Simulation summary

crystal, space group, system, method, shear modulus (Hill average) [GPa], Young's modulus (Hill average) [GPa], elastic constant C11 [GPa], elastic constant C12 [GPa], elastic constant C44 [GPa], energy relative to the Pm-3m structure [meV/atom], lab value
cubic barium zirconate, Pm-3m, initial space group Amm2, rigid-ion Morse (force field), 104.3, 262.3, 375.9, 82.81, 82.80, 0.00, "shear modulus 103 GPa, Young's modulus 243 GPa"